## Au3Ag2 (C2/m), at p = 4 GPa
PBEsol results
average volume per atom: 16.4 Å³/atom

## L12 niobium trialuminide
SCAN+rVV10 results
average volume per atom: 15.5 Å³/atom

## Hf6ZnAg5 (Cmm2)
r2SCAN+rVV10 results
average volume per atom: 18.9 Å³/atom

## Al2B3N5 (R3m), at p = 10 GPa
PBEsol results
average volume per atom: 7.4 Å³/atom

## TaVMn (Imma)
vdW-DF3-opt1 results
average volume per atom: 13.7 Å³/atom

## B20 RuGe (P213)
PET-OMat-S (machine-learned potential) results
average volume per atom: 14.6 Å³/atom

## Lu2S2BrI (Pmm2)
LDA results
average volume per atom: 28.0 Å³/atom

## In6NP2As3 (P3m1)
N12 results
average volume per atom: 24.8 Å³/atom

## ordered Zn0.75Cd0.25At2 (P-3m1)
rVV10 results
average volume per atom: 36.7 Å³/atom

## AlB2-type tantalum diboride (P6/mmm)
GAM results
average volume per atom: 8.8 Å³/atom
experimental value: volume 8.81 Å³/atom (diffraction)

## KSc2F7 (Cmmm)
r2SCAN results
average volume per atom: 14.0 Å³/atom

## Mg6IrAg2 (P-3m1)
PBEsol results
average volume per atom: 18.1 Å³/atom

## ordered MoS0.5Se1.5 (C2/m)
r2SCAN+rVV10 results
average volume per atom: 20.0 Å³/atom

## Al2B2P3As (P3m1)
LDA results
average volume per atom: 15.9 Å³/atom

## Al2STeSe (Cc)
PBEsol results
average volume per atom: 26.0 Å³/atom

## Cs2K2Mg4SbAs3 (I4mm), (001) biaxial strain, ε = -1.5%
PET-OMAD-S (machine-learned potential) results
average volume per atom: 29.5 Å³/atom

## BeCd3Se4 (R3m)
PBEsol results
average volume per atom: 25.2 Å³/atom

## Co3In2Ge2 (Immm)
PBEsol results
average volume per atom: 14.8 Å³/atom

## molybdenum dinitride (P-6m2), at p = 5 GPa
r2SCAN results
average volume per atom: 9.3 Å³/atom

## SiCN2 (Pmn21)
PET-OMat-S (machine-learned potential) results
average volume per atom: 9.1 Å³/atom

## La2GaGe3 (C2)
PBEsol results
average volume per atom: 22.9 Å³/atom

## cadmium selenide (Fm-3m)
optB86b-vdW results
average volume per atom: 23.0 Å³/atom
experimental value: CdSe (P63mc): volume 28.05 Å³/atom (diffraction)

## FePd2Cu (P4/mmm)
PBEsol results
average volume per atom: 13.1 Å³/atom

## Pt3Ni2Au (P4/mmm), at p = 5 GPa
HISS results
remark: doubtful
average volume per atom: 14.2 Å³/atom